## C15 ScAl₂ in Fd3̄m, #227
DFT-PBEsol results
Poisson's ratio (Hill average): 0.183
longitudinal speed of sound in a polycrystal: 7.899 km/s
transverse speed of sound in a polycrystal: 4.921 km/s
elastic Debye temperature: 618.4 K

## antifluorite K₂PtCl₆
DFT (r2SCAN) results
Poisson's ratio (Hill average): 0.273
longitudinal speed of sound in a polycrystal: 3.001 km/s
transverse speed of sound in a polycrystal: 1.678 km/s
elastic Debye temperature: 187.8 K

## NaCl-type ScAs
DFT-PBEsol results
Poisson's ratio (Hill average): 0.243
longitudinal speed of sound in a polycrystal: 5.826 km/s
transverse speed of sound in a polycrystal: 3.395 km/s
elastic Debye temperature: 414.0 K

## diamond-cubic Ge, at 4 GPa
DFT-PBEsol results
Poisson's ratio (Hill average): 0.251
longitudinal speed of sound in a polycrystal: 5.291 km/s
transverse speed of sound in a polycrystal: 3.053 km/s
elastic Debye temperature: 362.1 K
measured: Ge (Fd-3m) at ambient pressure: Poisson's ratio 0.28, longitudinal speed of sound 5400 m/s (low frequency), transverse speed of sound 3.1 km/s (293 K), Debye temperature 375 K (0 K, from elastic constants)

## LiH in Fm3̄m, #225
DFT-PBEsol results
Poisson's ratio (Hill average): 0.068
longitudinal speed of sound in a polycrystal: 10.82 km/s
transverse speed of sound in a polycrystal: 7.367 km/s
elastic Debye temperature: 1204 K
measured: Poisson's ratio 0.106 (isotropic average of measured elastic constants), longitudinal speed of sound 10.15 km/s (polycrystal, 298 K, 7Li isotope, Voigt average of single-crystal constants, ultrasound), transverse speed of sound 7.18 km/s (polycrystal, 298 K, 6Li isotope, ultrasound), Debye temperature 1190 K (calorimetric, 7Li isotope, low-temperature value)

## rock-salt BaSe in Fm3̄m, #225, at 4 GPa
DFT-PBEsol results
Poisson's ratio (Hill average): 0.304
longitudinal speed of sound in a polycrystal: 4.097 km/s
transverse speed of sound in a polycrystal: 2.173 km/s
elastic Debye temperature: 226.7 K

## BN in F-43m
DFT-PBEsol results
Poisson's ratio (Hill average): 0.122
Vickers hardness (empirical estimate): 58.89 GPa
longitudinal speed of sound in a polycrystal: 16.06 km/s
transverse speed of sound in a polycrystal: 10.54 km/s
elastic Debye temperature: 1905 K
measured: Poisson's ratio 0.121 (cubic, 298 K, isotropic aggregate average from single-crystal elastic constants), Knoop hardness 45 GPa (cubic, single crystal, 1 kg load), longitudinal speed of sound 16000 m/s (zinc blende, orientational average, inelastic X-ray scattering), transverse speed of sound 10780 m/s (zincblende, orientational average, from measured elastic moduli), Debye temperature 1700 K (zincblende, derived from infrared spectrum, infrared spectroscopy)

## T2-MgAl2C2 in P-3m1, -0.8% biaxial strain in the (11-20) plane
DFT-PBEsol results
Poisson's ratio (Hill average): 0.221
longitudinal speed of sound in a polycrystal: 9.591 km/s
transverse speed of sound in a polycrystal: 5.738 km/s
elastic Debye temperature: 843.9 K

## BSb in F-43m
PET-OMAD-S (machine-learned potential) results
Poisson's ratio (Hill average): 0.211
longitudinal speed of sound in a polycrystal: 5.597 km/s
transverse speed of sound in a polycrystal: 3.389 km/s
elastic Debye temperature: 426.9 K

## BeRh in Pm3̄m, #221
DFT-PBEsol results
Poisson's ratio (Hill average): 0.286
longitudinal speed of sound in a polycrystal: 6.548 km/s
transverse speed of sound in a polycrystal: 3.585 km/s
elastic Debye temperature: 544.6 K

## RuAl in P213
DFT-PBEsol results
Poisson's ratio (Hill average): 0.319
longitudinal speed of sound in a polycrystal: 6.398 km/s
transverse speed of sound in a polycrystal: 3.297 km/s
elastic Debye temperature: 459.1 K
measured: RuAl (Pm-3m): Poisson's ratio 0.28 (polycrystal, experimental column of Table 8)

## pyrite-type RuSe₂
DFT-PBEsol results
Poisson's ratio (Hill average): 0.237
longitudinal speed of sound in a polycrystal: 5.994 km/s
transverse speed of sound in a polycrystal: 3.519 km/s
elastic Debye temperature: 449.2 K

## zinc-blende ZnTe
DFT-PBEsol results
Poisson's ratio (Hill average): 0.298
longitudinal speed of sound in a polycrystal: 3.826 km/s
transverse speed of sound in a polycrystal: 2.052 km/s
elastic Debye temperature: 224.9 K
measured: Poisson's ratio 0.31, longitudinal speed of sound 3.8 km/s (298 K), Debye temperature 225 K (from low-temperature elastic constants, on a single crystal)

## double perovskite Ba₂MgWO₆
DFT-PBEsol results
Poisson's ratio (Hill average): 0.251
longitudinal speed of sound in a polycrystal: 5.785 km/s
transverse speed of sound in a polycrystal: 3.337 km/s
elastic Debye temperature: 466.5 K

## LiAg7 in Fm-3m
DFT (r2SCAN) results
Poisson's ratio (Hill average): 0.336
longitudinal speed of sound in a polycrystal: 3.812 km/s
transverse speed of sound in a polycrystal: 1.894 km/s
elastic Debye temperature: 246.1 K

## cubic SrF2 in Fm-3m
optB88-vdW results
Poisson's ratio (Hill average): 0.298
longitudinal speed of sound in a polycrystal: 5.302 km/s
transverse speed of sound in a polycrystal: 2.846 km/s
elastic Debye temperature: 371.4 K
measured: Poisson's ratio 0.29, longitudinal speed of sound 5.21 km/s (fluorite, polycrystal), transverse speed of sound 2.852 km/s (260 K, Hill average of single-crystal elastic constants), Debye temperature 378 K (cubic, single crystal)

## AlN in F-43m
DFT-PBEsol results
Poisson's ratio (Hill average): 0.253
longitudinal speed of sound in a polycrystal: 10.56 km/s
transverse speed of sound in a polycrystal: 6.072 km/s
elastic Debye temperature: 917.3 K
measured: AlN (P63mc): longitudinal speed of sound 10.4 km/s, transverse speed of sound 6.4 km/s (from the single-crystal elastic constants), Debye temperature 988 K (300 K); AlN (hexagonal, P63mc): Poisson's ratio 0.25 (ceramic)

## zinc-blende HgSe
DFT-PBEsol results
Poisson's ratio (Hill average): 0.374
longitudinal speed of sound in a polycrystal: 2.966 km/s
transverse speed of sound in a polycrystal: 1.332 km/s
elastic Debye temperature: 145.6 K
measured: Poisson's ratio 0.361 (isotropic average of measured elastic constants), Debye temperature 151 K (zincblende, from elastic constants, low-temperature limit)

## rock-salt SrTe in Fm-3m
DFT (LDA) results
Poisson's ratio (Hill average): 0.249
longitudinal speed of sound in a polycrystal: 3.719 km/s
transverse speed of sound in a polycrystal: 2.150 km/s
elastic Debye temperature: 217.8 K

## MgZnO2 in P-4m2, -1% biaxial strain in the (100) plane
DFT-PBEsol results
Poisson's ratio (Hill average): 0.366
longitudinal speed of sound in a polycrystal: 6.678 km/s
transverse speed of sound in a polycrystal: 3.072 km/s
elastic Debye temperature: 454.2 K

## Sr₃NBi in Pm3̄m, #221
DFT-PBEsol results
Poisson's ratio (Hill average): 0.174
longitudinal speed of sound in a polycrystal: 4.158 km/s
transverse speed of sound in a polycrystal: 2.612 km/s
elastic Debye temperature: 282.7 K

## ZrHf₃N₄ in Pm3̄m, #221
DFT-PBEsol results
Poisson's ratio (Hill average): 0.255
longitudinal speed of sound in a polycrystal: 6.381 km/s
transverse speed of sound in a polycrystal: 3.659 km/s
elastic Debye temperature: 536.0 K

## TaCu₂Ga in Fm3̄m, #225
DFT-PBEsol results
Poisson's ratio (Hill average): 0.425

## elpasolite K₂NaInF₆
DFT-PBEsol results
Poisson's ratio (Hill average): 0.274
longitudinal speed of sound in a polycrystal: 4.586 km/s
transverse speed of sound in a polycrystal: 2.559 km/s
elastic Debye temperature: 338.1 K